First-principles data

Within DFT (r2SCAN), CaTeO$_{3}$ (space group P6$_{3}$mc) is found to have a V/N of 18.9 Å^3/atom. Experiment gives CaTeO3 (P-1) a volume of 16.45 Å³/atom (275 K, diffraction).

Within r²SCAN+rVV10, NF$_{3}$ (space group R-3) is found to have a V/N of 13.5 Å^3/atom.

Within HSEsol, LaB$_{3}$O$_{6}$ (space group R3) is found to have a V/N of 8.5 Å^3/atom. As measured, LaB3O6 (C2/c) has a volume of 10.60 Å³/atom (diffraction).

Within DFT (r2SCAN), Sc$_{3}$Mg$_{7}$N$_{2}$ (space group R-3m) is found to have a V/N of 19.1 Å^3/atom.

Ta3SbS6 (space group P6322) was studied in DFT (r2SCAN), where its V/N equals 20.2 Å^3/atom.

Within SCAN, Sc$_{2}$RuAl (space group P4/mmm) is found to have a V/N of 17.8 Å^3/atom.

FeAlO$_{2}$(OH)$_{2}$ (space group Pmn2$_{1}$) was studied in r²SCAN+rVV10, where its V/N equals 8.5 Å^3/atom.

MnFeCoSi (space group P42/mmc) was studied in DFT (r2SCAN), where its V/N equals 10.8 Å^3/atom.

scheelite HfGeO$_{4}$ was studied in hybrid DFT (HSE06), where its V/N equals 10.3 Å^3/atom. In the lab, it shows a volume of 10.34 Å³/atom (diffraction).

Within DFT (r2SCAN), ZnInVO$_{4}$F$_{2}$ (space group Pna2$_{1}$) is found to have a V/N of 12.6 Å^3/atom.

Within DFT (r2SCAN), MgHfAgB$_{3}$ (space group R-3m) is found to have a V/N of 12.0 Å^3/atom.

CsBa$_{5}$Ta$_{4}$Nb$_{2}$O$_{18}$ (space group P4/mmm) was studied in DFT (r2SCAN), where its V/N equals 13.8 Å^3/atom.